Computed values

Calculations on tetragonal VHfO4 (space group I4_1md, #109) with r2SCAN yield a wavenumber of the lowest-lying optical phonon at the Brillouin zone centre (negative if imaginary) of -157.4 cm-1. With SevenNet-l3i5 (machine-learned potential), we obtain for cubic LuY3O (space group Pm-3m, #221) a volume of 23 A^3/atom. With SCAN+rVV10, we obtain for rhombohedral Li2RbPBr6 (space group R-3, #148) a formation enthalpy of -1.4 eV/atom. With r2SCAN, we obtain for rhombohedral RuLaBa2O6 (space group R-3, #148) ((0001) biaxial strain, ε = -0.75%) (remark: not the ground state) a net magnetic moment μ of 0.3 μB per atom. Calculations on orthorhombic NiCoSi2 (space group Pmc2_1, #26) with r2SCAN yield a DOS within ~0.2 eV of EF of 0.298 states/eV per atom. Calculations on trigonal Ag2BaS2 (space group P-3m1, #164) with HSE06 yield a computed smallest direct gap of 2.064 eV. With PBEsol, we obtain for PbZnSeTe (space group Cc) a wavenumber of the lowest-lying optical phonon at the Brillouin zone centre (negative if imaginary) of 29.65 cm-1. With PET-MAD-S 1.6 (machine-learned potential), we obtain for trigonal Zn5CdS4Se2 (space group P3m1, #156) (shear strain of +1.12% between the [11-20] and [1-100] directions) (remark: without LO-TO splitting) a highest Γ-point phonon frequency of 335 cm-1. Calculations on rhombohedral AuCo3Ca2 (space group R-3m, #166) with MACE-MPA-0 (machine-learned potential) (remark: without LO-TO splitting) yield a highest Γ-point phonon frequency of 195 cm-1. With LDA, we obtain for L10 NiFe (space group P4/mmm) (+1.5% biaxial strain in the (110) plane) (remark: without LO-TO splitting) a highest Γ-point phonon frequency of 291 cm-1. With PBEsol, we obtain for monoclinic Zn2Be2TeSe3 (space group Pm, #6) ((100) biaxial strain, ε = -2%) a strain energy of 7.794 meV/atom and an avg. in-plane stress (+ = tension) of -3.092 GPa. Calculations on LaCo2SiAs (space group I4mm) with PBEsol yield a net magnetic moment μ of 0.2 μB per atom. With PBEsol, we obtain for In4AlPSb4 (space group R3m) a DOS within ~0.2 eV of EF of 0.038 states/eV per atom. With HLE17, we obtain for monoclinic ZnAg2SiSSe3 (space group Cm, #8) ((100) biaxial strain, ε = -2.4%) a computed smallest direct gap of 1.564 eV. Calculations on In2Te5 (space group C2/m) with rVV10 yield a wavenumber of the lowest-lying optical phonon at the Brillouin zone centre (negative if imaginary) of 33.37 cm-1. Calculations on D022 Pt3V ([110] axis strained by +1.5%, remaining dimensions unchanged) with PBEsol yield a net magnetic moment μ of 0.1 μB per atom. Experiment gives unstrained Pt3V (I4/mmm) a saturation moment per atom of 0.025 μB (4.2 K, high-field magnetization to 150 kOe). With SevenNet-l3i5 (machine-learned potential), we obtain for rhombohedral In2Lu2S (space group R-3m, #166) (fixed Sc2In2S cell) a wavenumber of the lowest-lying optical phonon at the Brillouin zone centre (negative if imaginary) of 28.13 cm-1. With r2SCAN, we obtain for LiAg3I4 (space group I-42m) (+1% biaxial strain in the (001) plane) a cell parameter a of 6.601 angstrom, a lattice parameter c of 12.84 angstrom, a density ρ of 4.974 g/cc, a mean nearest-neighbor separation of 2.804 angstrom, a minimum distance from I to its nearest neighbors of 2.776 angstrom and a longest I bond length in the first coordination shell of 2.854 angstrom. With HSE06+D3, we obtain for trigonal antimony trisulfide (space group P-3m1, #164) a computed smallest direct gap of 0.972 eV. When Sb2S3 (Pnma) is measured, the smallest direct gap is 1.72 eV (single crystal, optical absorption). With HSE06, we obtain for triclinic PbAgAsO4 (space group P-1, #2) (remark: doubtful) an electron effective mass of 0.73 m0. With PBEsol, we obtain for monoclinic bismuth dioxide (space group C2/c, #15) (uniaxial strain ε = +1% along [001]) a volume of 14 A^3/atom. When unstrained BiO2 (C2/c) is measured, the volume is 13.98 Å³/atom (diffraction). With r2SCAN, we obtain for tetragonal Co3Fe2Mn (space group P4/mmm, #123) (+2.4% (110) biaxial strain, out-of-plane dimension fixed) (remark: without LO-TO splitting) a highest Γ-point phonon frequency of 300 cm-1. With OFR2, we obtain for trigonal HfTa2Si2C5 (space group P3m1, #156) a volume of 13 A^3/atom. With r2SCAN, we obtain for cubic SnAuLa (space group F-43m, #216) a volume of 28 A^3/atom.